c-silicon by GW (G0W0 from LDA) → computed minimum direct energy gap 3.197 eV [experiment: smallest direct gap 3.34 eV (at zone centre)]
Zr₂VCN₂ in I4mm, tetragonal by DFT (PBE) (remark: doubtful) → DOS within ~0.2 eV of E_F 0.560 states/eV per atom
CsBr2F in P4/mmm, +3% biaxial strain in the (001) plane, other dimensions held by DFT (r2SCAN) → energy relative to the unstrained structure 5.105 meV/atom, direction-averaged in-plane stress σ_ip (positive for tension) 0.856 GPa
rock-salt sodium chloride in Fm-3m, cubic by HSE06@PBE → computed minimum direct energy gap 6.494 eV [experiment: band gap 8.97 eV]
KAsS₂ in R-3m, rhombohedral by PET-OMat-S (machine-learned potential) (remark: without LO-TO splitting) → highest Γ-point phonon frequency 269 cm-1
IrCu₂Al₃ in P4/mmm, tetragonal by DFT (PBEsol) → ρ 8.470 g cm⁻³, mean distance to the closest neighbouring atom 2.566 Å, unit cell dimension a 3.011 Å, unit cell dimension c 8.656 Å, average nearest-neighbor distance at the 8-coordinate Ir site 2.591 Å
Ru2Ge3 in I4/mmm by MACE-MPA-0 (machine-learned potential) (remark: without LO-TO splitting) → highest Γ-point phonon frequency 219 cm-1
ordered In₀.₅Ga₀.₅N in R3m, rhombohedral by hybrid DFT (HSE06) → computed minimum direct energy gap 1.274 eV [experiment: In0.5Ga0.5N (alloy, wurtzite, P63mc): band gap 1.75 eV (film, 295 K, optical absorption)]
hexagonal close-packed zinc, ε_[11-20] = +2.4%, uniaxial by rev-vdW-DF2 → cell volume per atom 15.0 A^3/atom [experiment: unstrained Zn (P63/mmc): volume 15.21 Å³/atom (diffraction)]
Ag2InGa in P4/mmm by DFT-LDA → cell volume per atom 17.6 A^3/atom
rock-salt NaF in Fm-3m by PET-MAD-S 1.6 (machine-learned potential) → cell volume per atom 12.1 A^3/atom [experiment: volume 12.49 Å³/atom (341 K, diffraction)]
ordered Li₂Te₀.₇₅S₀.₂₅ in Pm-3m, cubic by DFT (PBEsol) → longitudinal wave speed c_L in a polycrystal 4.309 km/s, S-wave velocity of the polycrystalline material 2.610 km/s, Debye temperature from elastic constants 314.5 K
SrBe₂N₂ in I4/mcm, tetragonal by DFT (PBEsol) → cell volume per atom 11.7 A^3/atom [experiment: volume 11.93 Å³/atom (diffraction)]
lithium antimonide in Fm-3m, cubic, strained +5.4% in shear between [001] and [110] by DFT (r2SCAN) → mean distance to the closest neighbouring atom 2.755 Å, smallest first-neighbour distance of antimony 2.753 Å, first-shell Sb bond distance (max.) 2.921 Å
cassiterite (tin dioxide), (001) biaxial strain, ε = -0.75% by LDA (VWN) → directionally averaged hole effective mass (harmonic mean) 1.368 m0
3R-copper aluminum oxide, under 8 GPa by rigid-ion Morse (force field) → cell volume per atom 9.4 A^3/atom [experiment: CuAlO2 (R-3m) at ambient pressure: volume 10.04 Å³/atom (diffraction)]
Mg2Si in Fm-3m, +1.2% uniaxial strain along [111] by DFT (PBEsol) → cell volume per atom 21.2 A^3/atom [experiment: unstrained Mg2Si (Fm-3m): volume 21.34 Å³/atom (diffraction)]
K2NiF4-type Cs2CdCl4 in I4/mmm by DFT (r2SCAN) → electron effective mass m* 0.51 m0
rock-salt magnesium sulfide in Fm-3m, cubic, (001) biaxial strain, ε = +2% by GW (G0W0 from PBE) → computed energy band gap 4.06 eV
Al₃N₂Sb in P3m1, trigonal by DFT (PBEsol) → ρ 4.305 g cm⁻³, mean distance to the closest neighbouring atom 2.038 Å, unit cell dimension a 3.096 Å, unit cell dimension c 10.72 Å, average nearest-neighbor distance at the 4-coordinate Sb site 3.011 Å
Ga2AlPSb2 in I-4m2 by PET-OMat-S (machine-learned potential) → cell volume per atom 26.9 A^3/atom
CaCu5-type LaCu₅ by DFT (PBEsol) → B_0 112 GPa
Cs₃RbPd₂C₄ in Cm, monoclinic by DFT (PBEsol) → E_f 0.05 eV/atom
Li2O in Fm-3m, -1% biaxial strain in the (001) plane by DFT-LDA → cell volume per atom 7.5 A^3/atom [experiment: unstrained Li2O (Fm-3m): volume 8.26 Å³/atom (diffraction)]